optB88-vdW gives Hf2TaTe6 [C2/m] a mean atomic volume of 31 Å3/atom.
PBEsol predicts that Hg2S4TeZn3 [Imm2] has a mean atomic volume of 23 Å3/atom.
HISS predicts that CuSe6Y3 [P-1] (+3% [001] uniaxial strain) has a mean atomic volume of 25 Å3/atom.
Stillinger-Weber (force field) gives Hg2SSe3Zn2 [P3m1] (+2.4% (0001) biaxial strain) a mean atomic volume of 25 Å3/atom.
r2SCAN predicts that Al3Ga3N5P [Pmm2] has a mean atomic volume of 12 Å3/atom.
BLYP gives CLu5Se4 [I4/m] a mean atomic volume of 22 Å3/atom.
PET-OMAD-S+D3(BJ) (machine-learned potential) gives CF4 (carbon tetrafluoride) [C2/c] a mean atomic volume of 15 Å3/atom. When it is measured, the volume is 13.28 Å³/atom (diffraction).
HSE06+D3(BJ) predicts that STaTe3Zr [P3m1] (+1.5% (0001) biaxial strain) has a mean atomic volume of 25 Å3/atom.
r2SCAN gives AsB2Sb [Cm] (+2% [100] uniaxial strain) a mean atomic volume of 16 Å3/atom.
GFN1-xTB (tight binding) predicts that AlRh7 [Fm-3m] has a mean atomic volume of 14 Å3/atom.
PBEsol gives PdNi2AuIn2 [Cmmm] a mean atomic volume of 17 Å3/atom.
PET-OMat-S (machine-learned potential) predicts that Cu7Sn3 [C2/m] (-1.5% [001] uniaxial strain) has a mean atomic volume of 15 Å3/atom.
PET-OMat-S+D3(BJ) (machine-learned potential) gives Hg3S2Se [P6_3mc] (+1% (0001) biaxial strain) a mean atomic volume of 27 Å3/atom.
PET-MAD-S 1.6+D3(BJ) (machine-learned potential) predicts that C7H3BrN4 [P2_1] (at 1.5 GPa) has a mean atomic volume of 11 Å3/atom.
HSE06+D3 gives ZnGa2S4 [P-3m1] (at 8 GPa) a mean atomic volume of 18 Å3/atom.
PBEsol predicts that Bi2O2Te (bismuth oxytelluride) [I4/mmm] (-0.5% [110] uniaxial strain) has a mean atomic volume of 20 Å3/atom.
EAM (force field) gives Pt3Ni2Al [Cmmm] a mean atomic volume of 13 Å3/atom.
PET-MAD-S 1.6+D3(BJ) (machine-learned potential) predicts that Li2SiO3 [Cmc21] (+3.6% uniaxial strain along [010]) has a mean atomic volume of 10 Å3/atom. Measurements on unstrained Li2SiO3 (Cmc21) find a volume of 9.84 Å³/atom (diffraction).
PBEsol predicts that La2AsN [Imma] has a mean atomic volume of 23 Å3/atom.
rVV10 gives SSeSn [Ima2] a mean atomic volume of 31 Å3/atom.
PBEsol+D3(BJ) predicts that BeHg2Te3 [P-3m1] has a mean atomic volume of 23 Å3/atom.
PBEsol gives cubic Laves phase Al2Gd a mean atomic volume of 20 Å3/atom.
WC predicts that K2LiAs [Cmcm] has a mean atomic volume of 30 Å3/atom.
PBEsol gives Nb2HfTaC2N2 [C2/m] a mean atomic volume of 11 Å3/atom.
r2SCAN gives Pd7Ta [C2/m] a mean atomic volume of 15 Å3/atom.
PET-OMat-S (machine-learned potential) predicts that Al5Co2Cu4In3 [C2] has a mean atomic volume of 16 Å3/atom.
PBEsol gives Mg2MoO6Sc [C2/m] a mean atomic volume of 11 Å3/atom.
PET-OMat-S (machine-learned potential) predicts that CoFeSn4 [I422] has a mean atomic volume of 19 Å3/atom.
PBEsol gives As3KZn4 [P4/mmm] a mean atomic volume of 21 Å3/atom.
r2SCAN predicts that CoSnF6 [I4/m] (spins alternating (001) planes) has a mean atomic volume of 15 Å3/atom. As measured, CoSnF6 (R-3) has a volume of 13.65 Å³/atom (diffraction).
r2SCAN gives Sc3Sn [Pm-3m] a mean atomic volume of 23 Å3/atom.
PBEsol gives Ca2SbI [P3m1] a mean atomic volume of 38 Å3/atom.